Calculated properties

At the mBEEF level, ScPdP (space group No. 216) shows a formation energy of -1.1 eV/atom.
At the DFT (PBEsol) level, ordered In$_{0.125}$Al$_{0.875}$As$_{0.625}$Sb$_{0.375}$ (space group No. 160) shows a theoretical bandgap energy of 0.5 eV.
At the r2SCAN+D3(BJ) level, CBrN (space group No. 59) (external pressure of 4 GPa) shows a V/N of 17 Å3/atom.
At the r2SCAN meta-GGA level, SrPdSi$_{3}$ (space group No. 107) shows a ρ × λ parallel to the c axis of 22.08 10⁻¹⁶ Ω m².
At the HSE06 hybrid DFT level, CaZrTiPt$_{2}$ (space group No. 119) shows a formation energy of -0.9 eV/atom.
At the DFT (PBEsol) level, SrTa$_{2}$O$_{6}$ (space group No. 123) (remark: doubtful: two programs disagree under PBEsol) shows a static k value of 96. Experimentally, SrTa2O6 (phase not stated) has a static permittivity of 110.
According to N12, AuSbSn (space group No. 216) has a ⟨v$_{F}$⟩ of 6.533 10⁵ m/s.
At the r2SCAN+SOC level, TaNbVN$_{3}$ (space group No. 8) shows a V/N of 10 Å3/atom.
At the DFT (PBEsol) level, Ga$_{2}$SbN$_{2}$As (space group No. 156) (keeping the Ga$_{2}$AlN$_{2}$As lattice) shows a theoretical bandgap energy of 0.0 eV.
According to HSE06 hybrid DFT, NbS (space group No. 187) has a V/N of 15 Å3/atom. As measured, it has a volume of 15.55 Å³/atom (diffraction).
According to DFT (PBEsol), ordered Ga$_{0.4}$Al$_{0.6}$As (space group No. 8) has a wavenumber of the lowest-lying optical phonon at the Brillouin zone centre (negative if imaginary) of 69.07 1/cm.
At the HSE06 hybrid DFT level, BaMgN$_{4}$ (space group No. 5) shows a DOS within ~0.4 eV of E$_{F}$ of 0.373 states/eV per atom.
According to SevenNet-0 (machine-learned potential), ZnHOF (space group No. 160) (input geometry with Cm symmetry) has a V/N of 11 Å3/atom. In the lab, ZnHOF (Pnma) shows a volume of 9.38 Å³/atom (diffraction).
At the r2SCAN+rVV10 level, Sc6AlN7 (space group Immm) (-0.8% biaxial strain in the (001) plane) shows a strain-induced change in total energy of 2.274 meV/atom and a mean in-plane normal stress in the tension-positive convention of -4.224 GPa.
According to DFT (PBEsol), NaCaCdAs (space group No. 216) has a formation energy of -0.5 eV/atom.
According to Stillinger-Weber (force field), ordered Cd$_{0.5}$Hg$_{0.5}$Se$_{0.25}$Te$_{0.75}$ (space group No. 25) has a wavenumber of the lowest-lying optical phonon at the Brillouin zone centre (negative if imaginary) of 43.09 1/cm.
According to LC-ωPBE, Sb$_{2}$Se$_{2}$Te (space group No. 160) (uniaxial [1-100] strain of -2.4%) has a theoretical bandgap energy of 4.5 eV.
According to HSE06 hybrid DFT, AgLaYAl (space group F-43m) has a theoretical bandgap energy of 0.0 eV.
At the r2SCAN meta-GGA level, Sr$_{2}$MnCdO$_{2}$Se$_{2}$ (space group No. 8) (keeping the Sr$_{2}$MnZnO$_{2}$Se$_{2}$ lattice) shows an ω$_{max}$(Γ) of the simulation cell of 618.2 1/cm and a maximum spin magnetic moment on a single atom of 3.842 μB.
At the r2SCAN meta-GGA level, FrNa$_{2}$AsS$_{4}$ (space group No. 121) (+2.25% isotropic strain within the (100) plane) shows a theoretical direct band gap of 2.518 eV.
At the DFT (PBEsol) level, Nb$_{2}$WAu$_{2}$ (space group No. 139) (remark: without LO-TO splitting) shows a highest optical phonon frequency at Γ of 220 1/cm.
According to DFT (PBEsol), Ba3Ti2O7 (space group Fmm2) has a static k value of 58.
At the PET-OMat-S+D3(BJ) (machine-learned potential) level, Be$_{2}$Cd$_{2}$HgTe$_{5}$ (space group No. 160) shows a wavenumber of the lowest-lying optical phonon at the Brillouin zone centre (negative if imaginary) of 10.84 1/cm.
According to DFT (PBEsol), ScTaO$_{4}$ (space group No. 14) has a formation energy of -3.2 eV/atom.
According to SCAN+rVV10, NaBiZr$_{2}$O$_{6}$ (space group No. 44) has a V/N of 13 Å3/atom.
At the vdW-DF3-opt1 level, Zr$_{2}$Ru (space group No. 139) shows a formation energy of -0.4 eV/atom.
At the PET-OMAD-S (machine-learned potential) level, AlAsTe$_{2}$ (space group No. 160) shows an elastic tensor component C$_{44}$ of 25.02 GPa, a Poisson's ratio (Hill) of 0.284, a longitudinal sound velocity v$_{l}$ (polycrystalline) of 3.439 km/s, a shear sound speed (polycrystalline) of 1.890 km/s and a θ$_{D}$^el of 213.6 K.
At the r2SCAN meta-GGA level, Nb2Ni3Co (space group R-3m) (at 10 GPa) shows a theoretical bandgap energy of 0.0 eV.
According to DFT (PBEsol), Al$_{3}$B$_{2}$P$_{3}$As$_{2}$ (space group No. 160) (-0.75% isotropic strain within the (0001) plane) has a strain-induced change in total energy of 1.232 meV/atom and a mean in-plane normal stress in the tension-positive convention of -1.508 GPa.
According to r2SCAN meta-GGA, ordered Mg$_{0.5}$Zn$_{0.5}$S$_{0.5}$Se$_{0.5}$ (space group No. 186) has a κ$_{l}$,avg (300 K) of 14.58 W/m·K, a lattice thermal conductivity perpendicular to the c axis at 300 K of 16.57 W/m·K, a lattice thermal conductivity κ$_{L}$ along c at 300 K of 10.60 W/m·K and an average κ$_{L}$ at 300 K (isotopically pure) of 15.28 W/m·K.
According to HSE06 hybrid DFT, chalcopyrite BeGeAs$_{2}$ has a theoretical direct band gap of 1.738 eV.
According to vdW-DF2, Hg$_{6}$BeS$_{2}$Se$_{5}$ (space group No. 160) has a V/N of 30 Å3/atom.